Calculated properties

triclinic CaGe2O5, substitutional Ti impurity at the Ge site (TiGe) (site 2 of 3), 1 out of 12 / DFT (r2SCAN) / energy of substitution: -4.7 eV
Heusler Co2FeSi / HSE03 / D(E) averaged from about 0.4 eV below to about 0.4 eV above E_F: 0.119 states/eV per atom / spin polarisation in the vicinity of the Fermi level: 99.29 % / maximum atom-resolved spin moment: 3.305 Bohr magnetons [lab value: ordered moment = 2.6 μB (L2_1 full Heusler, for Fe, 300 K, XMCD at L2)]
BaAg2F8 [I422], Zn substituting for Ag, 1 in 6 / r²SCAN+rVV10 (remark: doubtful) / calculated widest band gap in the vicinity of the Fermi level: 1.347 eV
zirconium ruthenium cobalt boride ZrRuCo2B [No. 123], neutral Ru-on-Co antisite (RuCo), 30-atom host supercell, chemical potentials taken from the elemental phases / r²SCAN+rVV10 / energy of formation: -0.4 eV
tetragonal scheelite BiO4V, substitutional Nb impurity at the vanadium site (Nb_{V}), 1 out of 4 / hybrid DFT (HSE06) / calculated widest band gap in the vicinity of the Fermi level: 3.307 eV / calculated ε(lowest unoccupied) − ε(highest occupied): 3.307 eV
Ge2La2NSc2 [No. 139], (100) slab, 4.4 Å thin film / hybrid DFT (HSE06) / D(E) averaged from about 0.2 eV below to about 0.2 eV above E_F: 0.751 states/eV per atom
Ca2Mg3InZn8 intermetallic [No. 115] / DFT (r2SCAN) / volume per atom: 19 Å3/atom
LaFeSn3 intermetallic [No. 107], substitutional Ni impurity at the Fe site (NiFe), 1 out of 5 / AM05 (remark: doubtful: it includes the strain energy of another functional's geometry) / energy of substitution: -0.7 eV
Mg2Ir3Sb [P-3m1], (10-10) surface, 3.8 Å film / HISS / work function φ: 4.1 eV
ordered Al0.75Ga0.25Te0.5Se0.5 [No. 8] / PET-MAD-S 1.6+D3(BJ) (machine-learned potential) / volume per atom: 28 Å3/atom
HfZr2Cu intermetallic [No. 123], (110) slab, 11.1 Å thin film / WC+SOC / D(E) averaged from about 0.2 eV below to about 0.2 eV above E_F: 1.310 states/eV per atom
ordered PtS0.25SeTe0.75 [No. 6], neutral Pt-on-Se antisite (PtSe) (site 1 of 4), 24-site supercell / rev-vdW-DF2 / D(E) averaged from about 0.4 eV below to about 0.4 eV above E_F: 0.280 states/eV per atom